Calculated properties

DFT (PBE) gives the NiCuIn(11-20) surface (P3m1, #156) (thickness t = 8.7 Å) a specific surface energy of 0.95 J m⁻². DFT (PBE) predicts that K2AgVS4 (Fddd) has a V/N of 27.3 Å^3/atom. Experiment gives K2AgVS4 (Fddd) a volume of 26.18 Å³/atom (diffraction). DFT (PBE) gives Ni substituting for Si in LaRu2Si2 (I4/mmm) (1 in 10) (remark: doubtful: it includes the strain energy of another functional's geometry) a substitution energy of 2.57 eV. PET-MAD-S 1.6 (machine-learned potential) predicts that P substituting for As in In2GaAsSb2 (Pmn21) (1 in 4) has a substitution energy of 0.08 eV. WC predicts that perovskite barium stannate has a computed E_gap of 0.73 eV. Experiment gives it a band gap of 2.99 eV (cubic perovskite, single crystal, 298 K, indirect, melt-grown, undoped, optical absorption). r²SCAN+rVV10 gives the α-molybdenum diboride(11-20) surface (P6/mmm, #191) (thickness t = 10.6 Å) (remark: doubtful: it includes the strain energy of another functional's geometry) a specific surface energy of 2.51 J m⁻². RPBE gives the (11-20) surface of Ga2AlN3 (P3m1) (8.0 Å film) (remark: doubtful: it includes the strain energy of another functional's geometry) a specific surface energy of 1.68 J m⁻². DFT-LDA predicts that a Bi dopant on a S site (BiS) (site 1 of 4) in HgMg4ZnS4Se2 (Cm, #8) (1 in every 8 substituted) (remark: doubtful: it includes the strain energy of another functional's geometry) has a substitution energy of 3.89 eV. MACE-MPA-0 (machine-learned potential) gives a neutral vacant Au site (VAu) in Au2Ag (P-3m1, #164) (Ag-rich limit, 27-atom supercell) a ΔEf of 0.54 eV. r²SCAN+SOC predicts that InGaPSb (P3m1, #156) (biaxially strained by +2% in the ordered crystal's own (0001) plane) has a DOS near EF (about ±0.4 eV) of 0.128 states/eV per atom. DFT-LDA predicts that rhombohedral bismuth selenide has a formation energy from the elements of -0.32 eV atom⁻¹. As measured, it has a formation enthalpy of -145.5 kJ/mol (298.15 K). optB88-vdW predicts that Y4P2S3 (P-6m2, #187) has a V/N of 24.7 Å^3/atom.